Simulation summary

At the LDA level, RhAuPb4 [I422] shows a volume of 23.1 Å³ per atom. According to PET-OMat-S (machine-learned potential), a neutral palladium vacancy defect (site 1 of 2) in PdSeS [P21/c] (24-atom supercell, referenced to the pure elements) (remark: doubtful: it includes the strain energy of another functional's geometry) has a formation energy of 1.38 eV. According to r2SCAN, a scandium-on-zirconium substitution in MgCu2-type ZrV2 (substitution level 1/8) has a lattice constant a of 7.363 Å, a mean distance from the doped site to its 16 nearest neighbours of 3.161 Å and a change in volume per atom of 1.107 %. At the revPBE level, TiRuO3 [R3c] shows a formation energy of -1.91 eV per atom. At the MACE-MPA-0 (machine-learned potential) level, a neutral Sc vacancy in rock-salt ScSb [Fm-3m] (32-atom cell, Sb-rich) shows a formation energy of 1.46 eV. At the PBE level, AuAl [P21/m] shows a shortest distance between two atoms of 2.618 Å. At the PBEsol level, a sheet of Nb3MoS8 [R3m] (1 layer) shows a work function of 6.20 eV. According to r2SCAN, Mg2Zn4S3Te3 [Cm] has a shortest distance between two atoms of 2.340 Å. At the PBE level, the (11-20) face of hexagonal molybdenum phosphide (film 9.7 angstroms in thickness) shows a work function of 4.59 eV. At the LDA level, a 2D slab of tungsten disulphide [P63/mmc] (number of layers: 3) shows an electron affinity of 4.38 eV. As measured, WS2 (R3m) has an electron affinity of 3.62 eV (film, 1 layer, inverse photoemission with UPS). According to r2SCAN, a sulfur-on-carbon substitution (next to 1 Hf, 2 Nb and 3 Ta) in Hf2Ta2NbC5 [C2/m] (substitution level 1/15) has a substitution energy of 0.64 eV. At the LAK level, P substituting for S (site 1 of 2) in SrLa2S2Se2 [Cc] (25% P) (remark: doubtful) shows a net spin moment of the cell of 1 μB. According to SevenNet-0 (machine-learned potential), the (10-10) face of TaW2N3 [P-62c] (film 13.0 angstroms in thickness) has a surface energy of 1.33 J/m². At the PBEsol level, a gallium-on-cadmium substitution in CdSnSb2 [R3m] (substitution level 1/7) shows a lattice constant a of 4.613 Å, a lattice constant c of 22.17 Å, a mean distance from the doped site to its 4 nearest neighbours of 2.657 Å and a change in volume per atom of -0.970 %. According to MACE-MPA-0 (machine-learned potential), Ca3AsSb [Pm-3m] has a volume of 32.7 Å³ per atom. According to PBE, a neutral cesium vacancy defect in vacancy-ordered double perovskite Cs2PdI6 (36 atoms per supercell) has a calculated gap between filled and empty levels of 0.000 eV.